{"formula": "SiGe4C", "sg": "P3m1, trigonal", "xc": "vdW-DF3-opt2", "average volume per atom [Å³ per atom]": 19}
{"formula": "SbNbO4", "sg": "Cmc21", "case": "-1.6% biaxial strain in the (001) plane", "xc": "DFT (r2SCAN)", "average volume per atom [Å³ per atom]": 14, "expt.": "unstrained SbNbO4 (Pna21): volume = 13.47 Å³/atom (diffraction)"}
{"formula": "Ga4In2NP4As", "sg": "P1, triclinic", "case": "(100) plane strained biaxially by +0.5%", "xc": "r²SCAN+rVV10", "average volume per atom [Å³ per atom]": 20}
{"formula": "HfNb2VN4", "sg": "P3m1", "xc": "DFT (LDA)", "average volume per atom [Å³ per atom]": 10}
{"formula": "Co2CrVTa2", "sg": "C2/m, monoclinic", "xc": "DFT (r2SCAN)", "average volume per atom [Å³ per atom]": 13}
{"formula": "SeTe2", "sg": "P1, triclinic", "case": "(001) plane strained biaxially by -1%", "xc": "DFT (LDA)", "average volume per atom [Å³ per atom]": 28}
{"formula": "VTlCs2Se4", "sg": "I-42m, tetragonal", "case": "under 2 GPa", "xc": "DFT (r2SCAN)", "average volume per atom [Å³ per atom]": 33}
{"formula": "ordered InP0.2As0.8", "sg": "I-4m2, tetragonal", "xc": "PET-OMAD-S (machine-learned potential)", "average volume per atom [Å³ per atom]": 28}
{"formula": "PbVO2", "sg": "R-3m, rhombohedral", "case": "uniaxial strain ∥ [1-100]: +2%", "xc": "CHGNet 0.3.0 (machine-learned potential)", "average volume per atom [Å³ per atom]": 15}
{"formula": "Al2B3N5", "sg": "I-4m2, tetragonal", "xc": "PET-MAD-S 1.6 (machine-learned potential)", "average volume per atom [Å³ per atom]": 8}
{"formula": "Ag3NbSe2Te2", "sg": "Cmm2", "xc": "DFT (r2SCAN)", "average volume per atom [Å³ per atom]": 31}
{"formula": "WV2SiC4", "sg": "P3m1", "xc": "DFT (LDA)", "average volume per atom [Å³ per atom]": 11}
{"formula": "GaAgAuY", "sg": "Imm2, orthorhombic", "xc": "DFT (PBEsol)", "average volume per atom [Å³ per atom]": 19}
{"formula": "ordered Mg0.5Cd0.5In2O4", "sg": "F-43m, cubic", "xc": "PBEsol+D3(BJ)", "average volume per atom [Å³ per atom]": 13}
{"formula": "InCaSr2N", "sg": "P4/mmm, tetragonal", "xc": "DFT (PBEsol)", "average volume per atom [Å³ per atom]": 27}
{"formula": "ordered Rb0.5K0.5HCl2", "sg": "I422, tetragonal", "xc": "r²SCAN+D4", "average volume per atom [Å³ per atom]": 25}
{"formula": "Al6InMgBa2", "sg": "C222, orthorhombic", "xc": "BEEF-vdW", "average volume per atom [Å³ per atom]": 25}
{"formula": "InLa2MgN", "sg": "P4/mmm, tetragonal", "xc": "DFT (PBEsol)", "average volume per atom [Å³ per atom]": 23}
{"formula": "Na3Ag3As2", "sg": "R-3m", "xc": "BLYP", "average volume per atom [Å³ per atom]": 25}
{"formula": "Cs2AlF5", "sg": "P4/mmm", "xc": "DFT (PBEsol)", "average volume per atom [Å³ per atom]": 20, "expt.": "Cs2AlF5 (Pmn21): volume = 19.29 Å³/atom (295 K, diffraction)"}
{"formula": "Zn2Ni3CdMg2", "sg": "Immm, orthorhombic", "xc": "SevenNet-0 (machine-learned potential)", "average volume per atom [Å³ per atom]": 14}
{"formula": "RuNb3", "sg": "Fm-3m, cubic", "case": "under 5 GPa", "xc": "SCAN", "average volume per atom [Å³ per atom]": 16}
{"formula": "ZnLiAs", "sg": "P6_3/mmc, hexagonal", "xc": "PET-OMAD-S (machine-learned potential)", "average volume per atom [Å³ per atom]": 18}
{"formula": "RuPbTeO6", "sg": "P312, trigonal", "xc": "vdW-DF2", "average volume per atom [Å³ per atom]": 15}